First-principles data

When TiTaO4 [I-4m2] is calculated with revPBE, the near-Fermi-level density of states (DOS, window half-width ≈ 0.2 eV) is 0.695 states/eV per atom, the spin polarization near the Fermi level is 89.86 % and the largest local magnetic moment (spin contribution) is 0.689 μ_B.
We ran MACE-MPA-0+D3(BJ) (machine-learned potential) on Cs2PbSnBr6 [Fm-3m] (+1.6% uniaxial strain along [001]) and found that its energy difference ΔE with respect to the unstrained lattice is 1.391 meV per atom and its tension-positive uniaxial stress is 0.672 GPa.
We ran LDA on niobium metal and found that its cell volume per atom is 17.2 Å³/atom. As measured, it has a volume of 18.07 Å³/atom (diffraction).
When TiTaVSi6 [P2] (-1% (001) biaxial strain) is calculated with PBEsol, the cell volume per atom is 13.3 Å³/atom.
When GaAlO3 [Cm] is calculated with PBE (remark: doubtful), the direction-averaged hole mass mh (harmonic mean) is 4.080 m₀.
When HgB2TiO6 [R-3] (+0.75% (0001) biaxial strain) is calculated with MACE-MPA-0 (machine-learned potential), the energy difference ΔE with respect to the unstrained lattice is 1.040 meV per atom and the ⟨σ∥⟩ (tension positive) is 2.040 GPa.
When orthorhombic zinc silicon nitride [Pna2_1] (uniaxial [100] strain of +1.5%) is calculated with optB88-vdW, the cell volume per atom is 10.6 Å³/atom.
When MoPtS4 [P2/m] is calculated with PBE, the near-Fermi-level density of states (DOS, window half-width ≈ 0.2 eV) is 0.557 states/eV per atom.
When LuYNi2In [Amm2] (+3% (100) biaxial strain) is calculated with MACE-MPA-0 (machine-learned potential), the cell volume per atom is 20.7 Å³/atom.
We ran EAM (force field) on Co2Au3 [R-3m] and found that its cell volume per atom is 14.7 Å³/atom.
When FeTeSe [Pmn2_1] is calculated with PBEsol, the computed minimum direct band gap is 0.785 eV.
When zinc telluride (+1% (001) biaxial strain) is calculated with bond-order (force field), the energy difference ΔE with respect to the unstrained lattice is 1.078 meV per atom and the ⟨σ∥⟩ (tension positive) is 0.622 GPa.
When a nanosheet of carbon (ΔL/L0 = +2% along the in-plane direction orthogonal to a shortest lattice vector, other dimensions clamped) is calculated with revPBE (remark: doubtful: the k-mesh, or the interpolation on it, may be too coarse; without LO-TO splitting), the highest Γ-point phonon frequency is 1509 cm-1.
We ran GW (G0W0 from PBE) on vaterite calcium carbonate (Ama2 model) (2.5 GPa) and found that its computed minimum direct band gap is 8.078 eV.
We ran PBEsol on Ga2AlSb3 [I-4m2] and found that its cell volume per atom is 28.8 Å³/atom.
We ran PBE+D3(BJ) on CdPTe3 [C2/m] (+1.2% (001) biaxial strain) and found that its cell volume per atom is 30.3 Å³/atom.
We ran WC on a nanosheet of nickel monoxide (uniaxial strain of +1.2% in the sheet plane, transverse to the shortest primitive vector) and found that its near-Fermi-level density of states (DOS, window half-width ≈ 0.2 eV) is 0.687 states/eV per atom, its spin polarization near the Fermi level is -39.16 % and its largest local magnetic moment (spin contribution) is 0.860 μ_B.
When CsHClF [Ima2] (-0.5% (010) biaxial strain) is calculated with LDA, the computed minimum direct band gap is 4.907 eV.
We ran PBEsol on LiMnNbO4 [P4_322] (remark: not the ground state) and found that its largest local magnetic moment (spin contribution) is 3.947 μ_B.
When Pt4Pd2Si3 [Amm2] is calculated with PBE, the near-Fermi-level density of states (DOS, window half-width ≈ 0.2 eV) is 0.232 states/eV per atom.
When 2H-PbI2 [P-3m1] (-1.2% biaxial strain in the (0001) plane) is calculated with PBE+D3(BJ), the cell volume per atom is 41.3 Å³/atom. In the lab, unstrained PbI2 (P-3m1) shows a volume of 41.79 Å³/atom (diffraction).
When InGa3Al2N6 [Cm] (strained +3.38% in shear between [100] and [010]) is calculated with PET-OMat-S (machine-learned potential), the energy difference ΔE with respect to the unstrained lattice is 4.167 meV per atom and the shear stress σs is 3.303 GPa.
We ran PBE on YGa3N4 [Pm] (with the lattice vectors of InGa3N4) and found that its lowest optical-branch frequency at the BZ center (negative for an imaginary mode) is 104.3 cm-1, its mean high-frequency relative permittivity is 6.542 and its long-wavelength refractive index n∞ averaged over polarisation directions is 2.558.
We ran r²SCAN on CdSnO2 [P4mm] (remark: doubtful: it includes the strain energy of another functional's geometry) and found that its heat of formation is -1.12 eV per atom.
When ordered PbZr0.5Ti0.5O3 [Pmm2] (+2% (010) biaxial strain) is calculated with PBE, the energy difference ΔE with respect to the unstrained lattice is 4.140 meV per atom and the ⟨σ∥⟩ (tension positive) is 2.398 GPa.
We ran PBE on B2 CoGa [Pm-3m] (+2% (110) biaxial strain) and found that its D_calc is 8.723 g/cm3, its mean nearest-neighbour (NN) spacing is 2.486 angstrom, its minimum first-shell distance around Ga is 2.486 angstrom, its longest Ga–neighbour distance in the first coordination sphere is 2.545 angstrom and its strain along the (110) plane normal is -1.594 %.
We ran PBE0 on rock salt barium selenide (+3.6% axial strain along [111] at fixed cross-section) and found that its computed minimum direct band gap is 3.826 eV. In the lab, unstrained BaSe (NaCl type, Fm-3m) shows a smallest direct gap of 3.66 eV (single crystal, 2 K, direct gap at X point).
When Au3Ag4In5 [Cm] ((010) in-plane biaxial strain of -2.25%, no out-of-plane cell relaxation) is calculated with r²SCAN (remark: doubtful), the energy difference ΔE with respect to the unstrained lattice is 12.73 meV per atom.
When Nb6As5P [C2] (+1% (001) biaxial strain) is calculated with PBEsol, the energy difference ΔE with respect to the unstrained lattice is 3.969 meV per atom and the ⟨σ∥⟩ (tension positive) is 3.948 GPa.
When Ag2BiPO6 [R3] is calculated with LDA (remark: doubtful), the near-Fermi-level density of states (DOS, window half-width ≈ 0.2 eV) is 0.202 states/eV per atom.
We ran PBE on FeIrP [Amm2] and found that its longest Ir–neighbour distance in the first coordination sphere is 3.083 angstrom.
We ran PET-OMat-S (machine-learned potential) on ordered AlAs0.25Sb0.75 [Cmmm] (6 GPa) and found that its cell volume per atom is 19.7 Å³/atom.